{"compound": "trigonal Ir2Al2Ge", "space_group": "P-3m1, no. 164", "method": "DFT-r2SCAN", "remark": "without LO-TO splitting", "highest-frequency Γ mode without LO–TO splitting [cm⁻¹]": 362}
{"compound": "GaB2As3", "space_group": "P3m1", "method": "DFT-r2SCAN", "ρ [g/cm^3]": 5.290, "average nearest-neighbour interatomic distance [Å]": 2.128, "unit-cell parameter a [Å]": 3.583, "c-axis length [Å]": 8.926, "average distance from the As site to its first coordination shell [Å]": 2.146}
{"compound": "trigonal Sn2Si3C4Ge", "space_group": "P3m1, no. 156", "system": "uniaxial [11-20] strain of +0.5%", "method": "DFT-r2SCAN", "V/N [Å³/atom]": 14.5}
{"compound": "hexagonal MgBe3O4", "space_group": "P6_3mc, no. 186", "method": "BLYP", "electron effective mass m* [m_e]": 0.53}
{"compound": "hexagonal SrSn5", "space_group": "P6/mmm, no. 191", "method": "DFT-HSE06", "V/N [Å³/atom]": 28.7}
{"compound": "CaCd2Zn2Te5", "space_group": "R3m", "system": "-0.75% uniaxial strain along [0001]", "method": "PET-MAD-S 1.6 (machine-learned potential)", "V/N [Å³/atom]": 33.9}
{"compound": "tetragonal V4GaGe", "space_group": "P4/mmm, no. 123", "method": "HISS+SOC", "density of states within about 0.2 eV of the Fermi energy [states/eV per atom]": 0.346}
{"compound": "tetragonal Cu2HgO4", "space_group": "I4_1/amd, no. 141", "method": "r²SCAN+D4", "V/N [Å³/atom]": 12.2}
{"compound": "Zn5STe4", "space_group": "R3m", "method": "DFT-r2SCAN", "calculated energy band gap [eV]": 0.97}
{"compound": "monoclinic La2Si2O7 (lanthanum disilicate)", "space_group": "C2/m, no. 12", "system": "in the unit cell of La2Ti2O7", "method": "DFT-HSE06", "calculated energy band gap [eV]": 5.98}
{"compound": "Ti4ZnAlN2", "space_group": "P-6m2", "method": "PET-OMat-S (machine-learned potential)", "lowest optical phonon frequency at Γ (imaginary shown as negative) [cm⁻¹]": 87.31}
{"compound": "triclinic RbAlBr6", "space_group": "P1, no. 1", "method": "DFT (LDA)", "remark": "doubtful", "reciprocal of the direction-averaged inverse hole effective mass [m_e]": 2.168}
{"compound": "orthorhombic Na2GeBr3Cl", "space_group": "Amm2, no. 38", "method": "HISS", "V/N [Å³/atom]": 29.1}
{"compound": "Ca6HfO8", "space_group": "Fm-3m", "method": "DFT-r2SCAN", "E_form [eV per atom]": -3.35}
{"compound": "tetragonal AgAcPH", "space_group": "P4/nmm, no. 129", "method": "DFT-PBEsol", "V/N [Å³/atom]": 18.1}
{"compound": "hexagonal YScCS", "space_group": "P-6m2, no. 187", "method": "DFT-r2SCAN", "calculated energy band gap [eV]": 0.20}
{"compound": "rhombohedral KLaS2 (potassium lanthanum sulfide)", "space_group": "R-3m, no. 166", "system": "uniaxial [1-100] strain of +1.5%", "method": "PBEsol+SOC", "calculated energy band gap [eV]": 2.51, "measured": "KLaS2 (R-3m): band gap = 3.82 eV (doped, band edge in photoluminescence excitation)"}
{"compound": "rhombohedral LiFeHf2O6", "space_group": "R3, no. 146", "system": "in the unit cell of LiFeTi2O6", "method": "PBEsol+DMFT", "calculated energy band gap [eV]": 3.84}
{"compound": "rhombohedral LaCoCu2", "space_group": "R3m, no. 160", "method": "PET-OMat-S (machine-learned potential)", "bulk modulus K [GPa]": 76}
{"compound": "orthorhombic ZrRu3O8", "space_group": "Immm, no. 71", "method": "DFT-HSE06", "calculated energy band gap [eV]": 0.00}
{"compound": "monoclinic Pb2Zn2Se3Te", "space_group": "Cm, no. 8", "method": "DFT-r2SCAN", "E_form [eV per atom]": -0.60}
{"compound": "monoclinic Na2TlInBr4", "space_group": "P2/m, no. 10", "method": "DFT-r2SCAN", "static dielectric constant κ": 14.4}
{"compound": "Cd2MnO3", "space_group": "P63mc", "method": "DFT-HSE06", "remark": "not the ground state", "calculated energy band gap [eV]": 0.00}
{"compound": "tetragonal W2Au3Zn", "space_group": "P4/mmm, no. 123", "method": "DFT-HSE06", "remark": "doubtful: it includes the strain energy of another functional's geometry", "E_form [eV per atom]": 0.33}